Simulation summary

CsTlPb2Br6 [Pmn21] by PBE → ρ 5.312 g/cm³, avg. NN distance r_NN 3.116 Å, lattice parameter along the a axis 4.593 Å, b-axis length 9.983 Å, length of lattice vector c 16.79 Å, mean nearest-neighbour (NN) distance of cesium for a coordination number of 9 3.830 Å
KSbSe2(001) surface [P2/c, monoclinic], 6.3 Å film by LDA → valence band maximum below the vacuum level 5.10 eV
Mg3Cd3Te5S [P31m] by LDA (remark: doubtful: it includes the strain energy of another functional's geometry) → energy of mixing ΔE_mix (reference states: MgCdS2 and MgCdTe2, both in space group P3m1) -2.063 meV atom⁻¹
TaNbC2 [P-6m2], neutral Nb vacancy, 32-atom cell by LDA → density of electronic states g(E) within roughly 0.4 eV on either side of the Fermi level 0.342 states/eV per atom
YSn3(111) surface [Pm-3m, cubic], 10.6 Å film by LDA (remark: doubtful) → density of electronic states g(E) within roughly 0.2 eV on either side of the Fermi level 0.592 states/eV per atom
CdZnSSe(11-20) surface [P3m1, trigonal], 8.2 Å film by Stillinger-Weber (force field) → surface energy per unit area 0.93 J/m²
Ta3Zr2NbSn2 [Pm, monoclinic] by PET-MAD-S 1.6 (machine-learned potential) → incompressibility 129 GPa
WGeSi [Cm, monoclinic], Al on the Ge site (Al_Ge) (site 2 of 5), 1 in 15 by r2SCAN → lattice parameter along the a axis 7.995 Å, b-axis length 4.619 Å, length of lattice vector c 12.22 Å, average distance from the impurity site to the 10 nearest atoms 2.671 Å, atomic volume change ΔΩ/Ω_0 -0.103 %
SrScSi4 [I-4m2, tetragonal] by r2SCAN → lattice parameter along the a axis 4.272 Å, length of lattice vector c 13.24 Å, ρ 3.367 g/cm³, avg. NN distance r_NN 2.535 Å, min. internuclear distance 2.216 Å
HfTa3C4 [R-3m], under +3% of biaxial strain in the (111) plane by PBE → lattice parameter along the a axis 6.574 Å, length of lattice vector c 7.660 Å
Sb2SSeTe [R3m, rhombohedral], 2D sheet, 2 layers by HSE06@PBE → theoretical bandgap 0.89 eV
SnSi2 [P3m1], (11-20) surface, 8.3 Å film, hydrogen-capped by PBE → valence band maximum below the vacuum level 4.67 eV
Ru2Sb2TeS(100) surface [P2_1, monoclinic], 11.9 Å film by PBE (remark: doubtful) → work function 4.60 eV
C, substitutional B (B_C) in a sheet, 1.85% B by PBE (remark: doubtful: the k-mesh, or the interpolation on it, may be too coarse) → work function 4.60 eV
MoSeTe [P3m1, trigonal], 2D sheet, 2 layers by rVV10 → theoretical bandgap 0.61 eV
ordered InP0.5Sb0.5 [R-3m, rhombohedral] by PBE → formation enthalpy 0.01 eV atom⁻¹
Mg4GeSiO8 [P3m1], neutral O interstitial, 28-atom cell by HSE06@PBE → theoretical largest energy gap near the Fermi level 4.934 eV, theoretical gap between the highest occupied and lowest unoccupied levels 4.934 eV
Hf2ZrS3Se3, neutral S vacancy (V_S) (next to 1 Hf and 2 Zr) in a sheet, 27-atom cell by PBEsol → work function 4.96 eV
LiSbSe2 [P4/nmm, tetragonal], 2D sheet, 1 layer by HSE06 (remark: doubtful: the step to a band edge, which was taken from another method's bands, may not hold here) → EA 4.55 eV
NbW(010) surface [Cmmm, orthorhombic], 9.0 Å film by LDA → avg. NN distance r_NN 2.701 Å, film thickness (nucleus to nucleus) 6.792 Å, min. internuclear distance 2.641 Å
rock-salt TiN [Fm-3m] by MACE-MPA-0 (machine-learned potential) → formation enthalpy -1.78 eV atom⁻¹; vs measured: formation enthalpy = -338.1 kJ/mol (298 K)
Nb4CoP [P4/mcc], neutral Co vacancy, 24-atom cell, from the pure elements by PET-OMat-S (machine-learned potential) → formation energy 2.50 eV
SnGe2SeTe2(11-20) surface [P3m1, trigonal], 8.5 Å film by LDA+SOC → EA 4.34 eV
MoReS2Te2 [Imm2, orthorhombic], neutral Mo vacancy (V_Mo), 24-atom cell by TPSS → density of electronic states g(E) within roughly 0.4 eV on either side of the Fermi level 0.434 states/eV per atom
ordered Mg0.8Zn0.2O [Immm, orthorhombic], Cd on the Zn site (Cd_Zn), 1 in 5 by PBEsol → substitutional energy 1.37 eV
Ge2SSe [P21/m], sheet, 2 layers by HSE06@PBE → theoretical E_g^dir 1.749 eV; vs measured: bulk Ge2SSe (alloy, Pnma): smallest direct gap = 1.38 eV (polarised absorption and photoreflectance)
ordered InTe0.5S0.5(100) surface [Pmn2_1, orthorhombic], 6.3 Å film by PBEsol → EA 4.80 eV
ordered Ta0.5Nb0.5Sb [Imm2, orthorhombic] by PBEsol → cell volume per atom 20.7 Å³/atom
alpha-LiSiNO(100) surface, 5.2 Å film by PBEsol → theoretical bandgap 3.43 eV
corundum-type In2O3 [R-3c], (0001) surface, 4.9 Å film by HSE06@PBE → valence band maximum below the vacuum level 6.81 eV; vs measured: In2O3 (Ia-3): ionisation energy = 8.15 eV
ZrN [P-3m1, trigonal] by PBEsol → lattice parameter along the a axis 3.166 Å, length of lattice vector c 5.648 Å
TaTiRu2 [P4/mmm], (110) surface, 6.6 Å film by PBE → surface energy per unit area 2.31 J/m²